First-principles data

Formula; Symmetry; Case; Functional; Remark; Result; observed
Ge6Si5Sn; Pm, #6; -1.6% uniaxial strain along [100]; DFT (LDA); doubtful: the gap is so narrow that the bands may be inverted; effective mass of electrons 0.26 m0; -
N2OZr2; P21/m, #11; +1.5% biaxial strain in the (001) plane; DFT (PBE); -; "maximum first-shell bond length around zirconium 2.397 Å; lattice strain Δd/d0 of the (001) planes -1.179 %"; -
hexagonal MoP; -; +2% biaxial strain in the (0001) plane, other dimensions held; SevenNet-0 (machine-learned potential); -; "ΔE vs. the undeformed cell 15.38 meV/atom; half-trace of the in-plane stress tensor (compression negative) 8.082 GPa"; -
PbSeTeZn; Fmmm, #69; -; revPBE; -; DOS near EF (about ±0.2 eV) 0.392 states/eV per atom; -
ClLiNNb; P-6m2, #187; at 9 GPa; DFT (PBEsol); -; average volume per atom 11.8 A^3/atom; -
Al2Co2Cu3; R3m, #160; -1% biaxial strain in the (0001) plane; DFT (PBEsol); -; "lattice constant a 2.583 Å; c 42.93 Å; mass density 7.277 g/cm3; nearest-neighbor distance averaged over all atoms 2.503 Å; distance from cobalt to the closest atom in its first coordination shell 2.426 Å; maximum first-shell bond length around cobalt 2.583 Å"; -
In2Pt8Se; P4/mmm, #123; -; AM05; doubtful: it includes the strain energy of another functional's geometry; formation energy from the elements -0.25 eV atom⁻¹; -
Li2TaNbO6; R3; +1.2% biaxial strain in the (0001) plane; DFT (PBE); -; lattice strain Δd/d0 of the (0001) planes -0.659 %; -
t-HfO2; -; +1% biaxial strain in the (001) plane; HSE06@PBE; -; calculated minimum direct band gap 6.478 eV; unstrained HfO2 (phase not stated): smallest direct gap 5.9 eV
Ge2S5SbSc; -; two-dimensional (2D) nanosheet, +1% biaxial strain in its plane; DFT (PBE); -; "ΔE vs. the undeformed cell 1.373 meV/atom; mean normal membrane stress (tension positive) 1.800 N/m"; -
C2PtRb2; P-3m1, #164; -; DFT (PBEsol); doubtful; static dielectric constant ε0 14.3; -
C3Nb2Ta; P-3m1, #164; -; DFT (PBE); -; DOS near EF (about ±0.2 eV) 0.342 states/eV per atom; -
As2Ni4Zr; P42/mnm, #136; +1% biaxial strain in the (001) plane; DFT (PBEsol); -; "DOS near EF (about ±0.4 eV) 0.737 states/eV per atom; ΔE vs. the undeformed cell 1.949 meV/atom; half-trace of the in-plane stress tensor (compression negative) 2.444 GPa"; -
Ge5N8Si; Pm, #6; +0.8% biaxial strain in the (001) plane; DFT (r2SCAN); -; "maximum first-shell bond length around silicon 1.790 Å; lattice strain Δd/d0 of the (001) planes -0.671 %"; -
Ba5BiMn2O10; I4/mmm, #139; -; PBE+U; -; "lattice constant a 5.626 Å; c 18.69 Å"; -
CrVO4-type PVO4; Cmcm; spins ferromagnetic; rSCAN; -; max. atomic spin moment ms 1.549 μB; PVO4 (Cmcm): ordered moment 0.8 μB (for V, 2 K, neutron powder diffraction)